crystal	space group	case	measured	functional	remark	result
Cd₂AsCl	P3m1, No. 156	pressurized to 4.5 GPa	-	PET-OMat-S (machine-learned potential)	-	volume 25.5 Å³ per atom
WCrO₄	P4̄2₁m, No. 113	(110) biaxial strain, ε∥ = +3%, ε⊥ = 0	-	r²SCAN	-	calculated band gap 0.27 eV
ordered W₀.₇₅Mo₀.₂₅O₃	Pmm2, No. 25	biaxially strained by -1.5% in the (001) plane	-	GGA-PBEsol	-	mean in-plane stress, positive in tension -6.596 GPa
hexagonal close-packed niobium	-	-	-	EAM (force field)	doubtful: it relaxed to a cell whose proportions differ from the given one's by over 8%	energy relative to the bcc structure 187.0 meV/atom
SnPtS₄	-	2D sheet, strained +3.6% along both in-plane axes	-	HSE06@PBE	-	calculated smallest direct gap 2.566 eV
ordered Ta₀.₅Nb₀.₅C	P6̄, No. 174	biaxially strained by +1.5% in the (0001) plane	-	LDA	-	density of states within about 0.4 eV of the Fermi level 0.557 states/eV per atom; energy relative to the unstrained cell 5.503 meV/atom; mean in-plane stress, positive in tension 4.838 GPa
CaCu₂O₂	I4₁/amd, No. 141	uniaxially strained by +1.6% along [110]	-	PBE+D3(BJ)+U	-	calculated band gap 2.17 eV
TiNiSi₄	R3̄m, No. 166	-	-	MACE-MPA-0 (machine-learned potential)	-	volume 14.8 Å³ per atom
La₂NiP₂Se	P6̄m2, No. 187	-	-	GGA-PBEsol	-	net moment 0.33 μB per atom
half-Heusler YNiBi	-	-	-	PW91	-	volume 22.7 Å³ per atom
Zn₄S₃O	P3m1, No. 156	biaxially strained by +2% in the (0001) plane	-	GGA-PBE	-	calculated smallest direct gap 1.029 eV
GeZnSSe	P6̄m2, No. 187	pressurized to 1.5 GPa	-	rev-vdW-DF2	doubtful	mean electron mass 0.15 electron masses
CsGeClI₂	Pmmm, No. 47	-	-	GGA-PBE	without LO-TO splitting	top optical phonon 137 cm⁻¹
ordered Zr₀.₅Ti₀.₅N	P4/mmm, No. 123	pressurized to 6 GPa	-	GGA-PBEsol	-	volume 10.5 Å³ per atom
Pb₂Si₆CGe₇	P3m1, No. 156	pressurized to 1 GPa	-	GGA-PBE	-	calculated band gap 0.00 eV
La2FeAlO6	P4/mmm	at 5 GPa	-	LDA	doubtful	largest spin moment on one atom 2.315 μB
TiWC₂	P4/mmm, No. 123	-	-	r²SCAN	-	calculated band gap 0.00 eV
K₂MoAgBr₆	Fm3̄m, No. 225	-	-	PET-OMat-S (machine-learned potential)	-	volume 32.2 Å³ per atom
bcc iron	-	uniaxially strained by +0.75% along [110]	unstrained Fe (Im-3m): volume 11.76 Å³/atom (298 K, diffraction)	GGA-PBEsol	-	volume 11.0 Å³ per atom
CsCl-type cesium auride	-	-	density 7.065 g/cm³ (CsCl type), a = 4.263 Å (CsCl type)	GGA-PBE	-	density 6.546 g/cm³; mean distance to the nearest neighbour 3.788 Å; lattice constant a 4.374 Å; mean distance from the Cs site to its 8 nearest neighbours 3.788 Å
Ce2ZrO6	P-3m1	+0.8% biaxial strain in the (0001) plane	-	GGA-PBE	-	calculated smallest direct gap 1.726 eV
Ge₂Sc₂S₅	P3̄m1, No. 164	-	-	PET-OMat-S (machine-learned potential)	doubtful: it includes the strain energy of another functional's geometry	energy of formation -1.10 eV per atom
MnCo₆Pt	P4/mmm, No. 123	(100) biaxial strain, ε∥ = +1.5%, ε⊥ = 0	-	PBE+rVV10L	-	net moment 1.53 μB per atom
B2 CuZr	-	uniaxially strained by -1% along [110]	-	GGA-PBEsol	-	density of states within about 0.2 eV of the Fermi level 1.359 states/eV per atom; mean Fermi velocity 2.980 10⁵ m/s; energy relative to the unstrained cell 0.479 meV/atom; uniaxial stress, positive in tension -0.746 GPa